Simulation summary

GaCl₃ in C2/m, no. 12
functional: rVV10
length of lattice vector a: 11.874 Å
lattice parameter b: 6.781 Å
unit cell dimension c: 6.889 Å
beta: 125.07 degrees

francisite (BiCu₃O₂(SeO₃)₂Cl)
functional: PBE0
length of lattice vector a: 6.361 Å
lattice parameter b: 9.671 Å
unit cell dimension c: 7.352 Å
measured: a = 6.354, b = 9.63, c = 7.22 Å (diffraction, on the paper's own axes)

CsLu₇Se₁₁ in Cmce, no. 64
functional: SCAN
length of lattice vector a: 15.876 Å
lattice parameter b: 13.834 Å
unit cell dimension c: 19.488 Å
measured: a = 15.849, b = 13.858, c = 19.509 Å (293 K, diffraction, on the paper's own axes)

orthorhombic GeS in Pnma, no. 62
functional: rev-vdW-DF2
length of lattice vector a: 10.566 Å
lattice parameter b: 3.680 Å
unit cell dimension c: 4.305 Å
measured: a = 10.47, b = 3.64, c = 4.3 Å (295 K, on the paper's own axes)

alpha-Mg₃Sb₂
functional: B3LYP
length of lattice vector a: 4.607 Å
unit cell dimension c: 7.339 Å
measured: a = 4.582, c = 7.243 Å (α, La2O3 type)

permingeatite (Cu₃SbSe₄)
functional: GGA-PBE
length of lattice vector a: 5.732 Å
unit cell dimension c: 11.414 Å
measured: a = 5.654, c = 11.256 Å (tetragonal)

Pd(IO3)2 in Pbca
functional: vdW-DF3-opt2
length of lattice vector a: 5.738 Å
lattice parameter b: 5.958 Å
unit cell dimension c: 15.123 Å
measured: a = 5.839, b = 6.037, c = 15.071 Å (293 K, diffraction, on the paper's own axes)

tetragonal BaTiO₃
functional: r²SCAN+D4
length of lattice vector a: 3.967 Å
unit cell dimension c: 4.089 Å
measured: a = 4.01 Å

cotunnite-type BaBr₂
functional: optB88-vdW
length of lattice vector a: 8.261 Å
lattice parameter b: 4.949 Å
unit cell dimension c: 9.958 Å
measured: a = 8.276, b = 4.956, c = 9.919 Å (quoted from Brackett et al., on the paper's own axes)

GaP
functional: rVV10
length of lattice vector a: 5.528 Å
measured: a = 5.45 Å (300 K)

orthorhombic Ag₂SO₄
functional: optB88-vdW
length of lattice vector a: 5.588 Å
lattice parameter b: 11.135 Å
unit cell dimension c: 12.561 Å
measured: a = 5.796, b = 10.224, c = 12.667 Å (diffraction, on the paper's own axes)

rocksalt NbC in Fm3̄m, no. 225
functional: r²SCAN+D4
length of lattice vector a: 4.473 Å
measured: a = 4.47 Å (fcc, 298 K)